{"formula": "NiGa", "sg": "P6/mmm, #191", "xc": "r²SCAN", "volume [Å³/atom]": 13.9, "experiment": "NiGa (Pm-3m): volume 12.09 Å³/atom (diffraction)"}
{"formula": "Ga₅Ge₂", "sg": "R3m, #160", "xc": "r²SCAN", "volume [Å³/atom]": 23.1}
{"formula": "CaIn₂TiO₆", "sg": "Pc, #7", "xc": "r²SCAN", "volume [Å³/atom]": 12.1}
{"formula": "Nb₃V₂Ge", "sg": "C2, #5", "xc": "r²SCAN", "volume [Å³/atom]": 15.9}
{"formula": "FeAlGe₂", "sg": "Cmmm, #65", "xc": "r²SCAN", "volume [Å³/atom]": 15.7}
{"formula": "SrZnS₂", "sg": "P4/mbm, #127", "xc": "r²SCAN", "volume [Å³/atom]": 24.2}
{"formula": "BaYCuO₃", "sg": "P6₃/mmc, #194", "xc": "r²SCAN", "volume [Å³/atom]": 16.9}
{"formula": "RhInSb₂", "sg": "C2/c, #15", "xc": "r2SCAN+rVV10", "volume [Å³/atom]": 23.7}
{"formula": "molybdenum trioxide", "sg": "I23, #197", "xc": "r2SCAN+U", "volume [Å³/atom]": 13.4, "experiment": "MoO3 (Pnma): volume 12.69 Å³/atom (diffraction)"}
{"formula": "Co₂GeO₅", "sg": "C2, #5", "case": "spin-restricted", "xc": "r2SCAN+U", "volume [Å³/atom]": 10.8}
{"formula": "TiRu2O7", "sg": "P42/mmc", "xc": "r2SCAN+rVV10", "volume [Å³/atom]": 12.2}
{"formula": "Mo₂TeS₇", "sg": "P1, #1", "xc": "r2SCAN+rVV10", "volume [Å³/atom]": 24.0}
{"formula": "thorium monocarbide", "sg": "P6₃/mmc, #194", "xc": "r²SCAN", "volume [Å³/atom]": 19.0, "experiment": "ThC (Fm-3m): volume 24.46 Å³/atom (diffraction)"}
{"formula": "PtHf₂S₅", "sg": "C2/m, #12", "xc": "r2SCAN+rVV10", "volume [Å³/atom]": 21.6}
{"formula": "CrFe₃As₃", "sg": "C2/m, #12", "xc": "r2SCAN+rVV10", "volume [Å³/atom]": 14.6}
{"formula": "Cu5MoO4", "sg": "P21/c", "xc": "r²SCAN", "volume [Å³/atom]": 12.0}